First-principles data

formula & symmetry & experimental value & theory & remark & result \\
\hline
tetragonal CdAg$_{2}$SiS$_{4}$ & I$\bar{4}$2m, no. 121 & CdAg2SiS4 (Pmn21): band gap = 2.56 eV (powder, diffuse reflectance) & HSE & - & theoretical least direct gap 2.25 eV; theoretical band gap with spin-orbit coupling 2.09 eV \\
monoclinic Nb$_{2}$Mg$_{3}$O$_{8}$ & C2/m, no. 12 & - & HSE & - & theoretical least direct gap 6.08 eV; theoretical band gap with spin-orbit coupling 5.93 eV \\
rhombohedral TiCs$_{2}$Po$_{3}$O$_{12}$ & R$\bar{3}$m, no. 166 & - & HSE & - & theoretical least direct gap 1.51 eV; theoretical band gap with spin-orbit coupling 1.50 eV; theoretical least direct gap with spin-orbit coupling 1.55 eV \\
triclinic VBa$_{2}$O$_{2}$F$_{5}$ & P$\bar{1}$, no. 2 & - & HSE & - & theoretical least direct gap 5.11 eV; theoretical band gap with spin-orbit coupling 5.11 eV \\
trigonal PdLi$_{2}$I$_{6}$ & P$\bar{3}$1m, no. 162 & - & HSE & - & theoretical least direct gap 1.34 eV; theoretical band gap with spin-orbit coupling 0.80 eV; theoretical least direct gap with spin-orbit coupling 0.80 eV \\
Rb3NpSb3Se8 & R-3m & - & r2SCAN+rVV10 & - & theoretical least direct gap 1.03 eV; theoretical band gap with spin-orbit coupling 0.96 eV \\
monoclinic TbSm$_{2}$Cs$_{3}$S$_{6}$ & C2/m, no. 12 & - & HSE & 4f levels left out & theoretical least direct gap 3.30 eV \\
orthorhombic WTaTlO$_{6}$ & Ima2, no. 46 & - & HSE & - & theoretical least direct gap 4.71 eV; theoretical band gap with spin-orbit coupling 4.56 eV; theoretical least direct gap with spin-orbit coupling 4.59 eV \\
orthorhombic Ra$_{2}$OI$_{2}$ & Ibam, no. 72 & - & r2SCAN+rVV10 & - & theoretical least direct gap 3.38 eV; theoretical band gap with spin-orbit coupling 3.12 eV \\
orthorhombic K$_{5}$PO$_{4}$F$_{2}$ & Amm2, no. 38 & - & r²SCAN & - & theoretical least direct gap 4.30 eV \\
rhombohedral PuSc$_{6}$O$_{12}$ & R$\bar{3}$, no. 148 & - & r²SCAN & - & theoretical least direct gap 0.96 eV; theoretical band gap with spin-orbit coupling 0.89 eV \\
tetragonal VBa$_{2}$O$_{4}$ & I4/mmm, no. 139 & - & HSE & - & theoretical least direct gap 2.85 eV \\